Computed values

| crystal | space group | case | experimental value | theory | remark | result |
|---|---|---|---|---|---|---|
| PbGe3 | P3m1 | on the lattice of SnGe3 | - | r²SCAN | - | average nearest-neighbor distance 2.497 Å; average Pb-site bond length (4 nearest neighbors) 2.635 Å |
| ZrNi3 | Pm-3m | - | - | SevenNet-l3i5 (machine-learned potential) | without LO-TO splitting | top zone-centre optical mode 267 cm⁻¹ |
| MnFe2Ni3 | P4/mmm | - | - | MEAM (force field) | - | compression modulus 173 GPa |
| Zn2Sn2C3 | R3m | - | - | optB88-vdW | - | formation energy from the elements 0.95 eV atom⁻¹ |
| SnWO5 | I4mm | - | - | GGA-PBEsol | doubtful | CBM effective mass 1.09 m_e |
| SrTiN2 | P4/nmm | at 10 GPa | - | GGA-PBEsol | doubtful | CBM effective mass 0.18 m_e |
| Nb3P | I-42m | at 5 GPa | Nb3P (P42/n) at ambient pressure: density = 7.875 g/cm³ (X-ray) | GGA-PBEsol | - | cell parameter a 10.11 Å; cell parameter along the c axis 4.928 Å; calculated density 8.176 g/cm3; average nearest-neighbor distance 2.542 Å; minimum first-shell coordination distance d_min of P 2.527 Å; maximum first-shell bond length around phosphorus 2.562 Å |
| Ge3Si2C | P3m1 | - | - | GFN1-xTB (tight binding) | - | minimum optical phonon frequency ω_min at the Γ point (imaginary modes negative) 57.51 cm⁻¹ |
| In2Hf2O7 | C2/m | - | - | GGA-PBE | - | V/N 15.5 A^3/atom |
| GeSi2O6 | C222 | at 9 GPa | - | PW91 | - | CBM effective mass 0.57 m_e |
| tetragonal perovskite BTO | - | -1% biaxial strain in the (110) plane | unstrained BaTiO3 (P4mm): volume = 12.86 Å³/atom (diffraction) | rigid-ion Morse (force field) | doubtful | V/N 12.6 A^3/atom |
| In2ScAlO6 | I4/m | at 4 GPa | - | r²SCAN | doubtful | harmonic mean of the directional hole effective masses 3.465 m_e |